VPt₃ (P6₃/mmc); DFT-r2SCAN; formation energy per atom: -0.50 eV per atom; vs lab value: VPt3 (I4/mmm): formation enthalpy -110 kJ/mol (direct synthesis calorimetry at 1473 K)
Nb₂ON₂F (P-1); DFT-r2SCAN; ratio of the second-largest to the largest principal plasma energy: 0.75; integrated solar absorptance A_sol of an optically flat surface: 70 %; visible light transmittance of a film 10 nm thick: 76 %; −ε_1/ε_2 at 633 nm: 0.00; 633 nm reflectivity: 17 %; reflectance contrast between polarisations at 633 nm: 11 points
CaHfZrN3 (P3m1); r2SCAN, for the best-conducting or the mean polarisation; photon energy at which the interband ε_2 reaches 1 for the best-conducting or the mean polarization: 0.69 eV; lowest plasmon energy for the most conductive or the average polarisation: 1.92 eV
As4S3 (P63mc); r2SCAN+rVV10; crystallographic density D_x: 3.04 g/cm³; cohesive energy per atom: 3.14 eV per atom; vs lab value: As4S3 (dimorphite, Pnma): density 3.58 g/cm³
Bi₂Sb(010) surface (Pmma); r2SCAN+rVV10; electron work function: 4.02 eV
LiNi8O9 (R-3); DFT-r2SCAN; atomic volume: 8.9 Å³/atom
RbNb3Se3 (P21/m); DFT-r2SCAN; formation energy per atom: -0.95 eV per atom
Bi₂O₂ICl(001) surface (P4/nmm), another cut of the same face; r2SCAN+rVV10; E_surf: 0.23 J/m²